BaI₆Sr₂ [C2/c, monoclinic]; r2SCAN+rVV10; bulk modulus 18 GPa
Ag₁₆IrSe₈Sn₇Te₁₆ [Pm, monoclinic]; r2SCAN+rVV10; bulk modulus 42 GPa
Fe₅Ge₃Mn [P3̄1m, trigonal]; r²SCAN; bulk modulus 122 GPa
CFO₃RbSr [P6̄m2, hexagonal]; r²SCAN; bulk modulus 50 GPa
Ga₂O₅Pb [Cmcm, orthorhombic]; r²SCAN; bulk modulus 154 GPa
La5Cu6 [Cmmm]; r²SCAN; bulk modulus 50 GPa
Cd₃HgTe₄ [P4̄m2, tetragonal]; r2SCAN+rVV10; bulk modulus 43 GPa
Sb₄Sc₅Te [I4/m, tetragonal]; r2SCAN+rVV10; bulk modulus 72 GPa
Hf3FeCo8 [R3m]; r²SCAN; bulk modulus 185 GPa
Y3ScO6 [Ia-3]; r2SCAN+rVV10; bulk modulus 157 GPa
Zr2CuAl5 [Pbam]; r²SCAN; bulk modulus 116 GPa
Ni3Ir [Pnma]; r²SCAN; bulk modulus 244 GPa
Na₅O₄Y [Immm, orthorhombic]; r²SCAN; bulk modulus 60 GPa
hexagonal close-packed magnesium; r²SCAN; bulk modulus 40 GPa; vs experiment: bulk modulus = 35 GPa (hcp, 298 K)
PbTb₂Te [I4₁/amd, tetragonal]; r2SCAN+rVV10; bulk modulus 62 GPa
HfTi [Cmcm]; r²SCAN; bulk modulus 109 GPa
NPSc₃ [Cmcm, orthorhombic]; r²SCAN; bulk modulus 123 GPa
W3Mo5 [Pmm2]; r²SCAN; bulk modulus 290 GPa
CoPd₂Te₂ [Ibam, orthorhombic]; r2SCAN+rVV10; bulk modulus 118 GPa
RuTmZn [Pnma, orthorhombic]; r²SCAN; bulk modulus 118 GPa
Mn₂Ni₅Si [Pbam, orthorhombic]; r²SCAN; bulk modulus 190 GPa
Cs₂Sb₃Te₆ [C2/m, monoclinic]; r2SCAN+rVV10; bulk modulus 24 GPa
CaTe₄Y₂ [P2/m, monoclinic]; r²SCAN; bulk modulus 35 GPa
Al₂S₅Te [P1, triclinic]; r2SCAN+rVV10; bulk modulus 22 GPa
Ag₄Al₂Ca [I4/mmm, tetragonal]; r²SCAN; bulk modulus 87 GPa
BFe₆Si₂ [P6̄2m, hexagonal]; r²SCAN; bulk modulus 208 GPa
Hf₂Mn₃Ta [Pbcm, orthorhombic]; r2SCAN+rVV10; bulk modulus 104 GPa
Nb2Te [P4/nmm]; r2SCAN+D4; bulk modulus 66 GPa
AlCdCuS₃ [Cm, monoclinic]; r2SCAN+rVV10; bulk modulus 79 GPa
Al2Se3 [Cc]; r²SCAN; bulk modulus 35 GPa
WC-type ruthenium monoboride; GGA-PBEsol; bulk modulus 333 GPa; vs experiment: bulk modulus = 261 GPa (powder)
InP₁₈Sb₁₈Sc₃₅ [P3m1, trigonal]; r²SCAN; bulk modulus 84 GPa